Calculated properties

formula & symmetry & case & functional & remark & result & measured \\
\hline
half-Heusler PbPtHf & F$\bar{4}$3m & - & rSCAN & - & hole mass (harmonic mean over directions) 0.268 m_e & - \\
In$_{2}$Sc$_{3}$N$_{5}$ & C2/m & - & DFT-r2SCAN & - & calculated smallest direct gap 1.900 eV & - \\
rock-salt NaF & Fm$\bar{3}$m & biaxially strained by -1.5% in the (111) plane & HSE06+BSE & - & binding energy of the lowest direct exciton 1.805 eV; energy of the lowest bright exciton 6.922 eV; refractive index at 589 nm with excitons 1.417 & unstrained NaF (Fm-3m): exciton binding energy = 0.8 eV (tightly bound (Frenkel) exciton); unstrained NaF (villiaumite, Fm-3m): refractive index = 1.327 (at 589 nm) \\
WHf$_{3}$C$_{4}$ & Pm$\bar{3}$m & - & DFT-PBEsol & - & bulk modulus 287 GPa & - \\
WV$_{7}$ & I4/mmm & - & DFT-HSE06 & - & density of states within about 0.2 eV of the Fermi level 1.161 states/eV per atom & - \\
PdBa$_{2}$Ge & Amm2 & - & DFT-r2SCAN & - & density of states within about 0.2 eV of the Fermi level 0.459 states/eV per atom; mean Fermi velocity 3.361 10⁵ m/s; Drude plasma energy (mean over directions) 2.031 eV; resistivity times mean free path, ρλ (mean over directions) 49.71 10⁻¹⁶ Ω m² & - \\
Cu$_{2}$Lu & Fd$\bar{3}$m & fixed LuIr$_{2}$ cell & DFT-r2SCAN & - & density of states within about 0.2 eV of the Fermi level 0.659 states/eV per atom; Drude plasma energy (mean over directions) 5.611 eV; resistivity times mean free path, ρλ (mean over directions) 8.696 10⁻¹⁶ Ω m² & - \\
Ti2Pt & I4/mmm & - & MACE-MPA-0 (machine-learned potential) & - & lowest optical phonon at the zone centre (negative if imaginary) 156.9 cm⁻¹ & - \\
VYO$_{4}$ & P4/nbm & - & RPA@r²SCAN & - & energy relative to the I41/amd structure 65.04 meV/atom & - \\
InAg$_{2}$ & C2/c & - & DFT-r2SCAN & - & density of states within about 0.2 eV of the Fermi level 0.288 states/eV per atom & - \\
zinc-blende ZnS & - & biaxially strained by +2% in the (110) plane & DFT-PBEsol & - & volume 19.6 Å³ per atom & unstrained ZnS (F-43m): volume = 19.84 Å³/atom (diffraction) \\
Ni$_{3}$Ba & R$\bar{3}$m & uniaxial strain ε = +1% along [0001] & DFT-r2SCAN & - & density of states within about 0.2 eV of the Fermi level 0.822 states/eV per atom; mean Fermi velocity 3.152 10⁵ m/s; energy relative to the unstrained cell 0.754 meV/atom; uniaxial stress, positive in tension 1.243 GPa & - \\
Rb$_{6}$H$_{4}$IBr & C2/m & - & HLE16 & - & mean electronic relative permittivity 2.261; long-wavelength refractive index (mean over directions) 1.504 & - \\
InYSc$_{6}$O$_{12}$ & R$\bar{3}$ & fixed Sc$_{6}$YGaO$_{12}$ cell & HSEsol & - & lowest optical phonon at the zone centre (negative if imaginary) 109.4 cm⁻¹ & - \\
fluorite-type SrCl2 & Fm-3m & -0.8% uniaxial strain along [110] & PBEsol+D3(BJ) & - & lowest optical phonon at the zone centre (negative if imaginary) 152.3 cm⁻¹ & - \\
Sn$_{2}$AgHf & P4/mmm & - & DFT-HSE06 & doubtful: it includes the strain energy of another functional's geometry & formation energy -0.10 eV per atom & - \\
ZrZnF$_{6}$ & R$\bar{3}$ & - & ωB97X & - & calculated smallest direct gap 14.20 eV & - \\
Al$_{2}$PAs & P3m1 & - & GFN1-xTB (tight binding) & - & volume 21.5 Å³ per atom & - \\
Be$_{4}$CdS$_{2}$Se$_{3}$ & R3m & - & DFT-PBEsol & - & hole mass (harmonic mean over directions) 0.624 m_e; shear modulus (Hill average) 41.73 GPa; Young's modulus (Hill average) 105.8 GPa; elastic constant C11 132.7 GPa; elastic constant C12 43.50 GPa & - \\
SnScCu & P6$_{3}$mc & fixed CuTiSn cell & DFT-r2SCAN & - & lowest optical phonon at the zone centre (negative if imaginary) 112.4 cm⁻¹ & - \\
Al$_{2}$NP & P3m1 & - & MACE-MPA-0 (machine-learned potential) & - & volume 15.2 Å³ per atom & - \\
CuNaSe & Cmcm & under 8 GPa pressure & DFT-r2SCAN & - & mean electronic relative permittivity 6.870; long-wavelength refractive index (mean over directions) 2.621 & - \\
Zn$_{2}$MgSSe$_{2}$ & Cmc2$_{1}$ & - & DFT-r2SCAN & - & mean electron effective mass 0.18 electron masses & - \\
PbHfSr$_{4}$O$_{8}$ & P2/m & +4.5% [001]/[010] shear strain & DFT-r2SCAN & - & calculated smallest direct gap 2.395 eV & - \\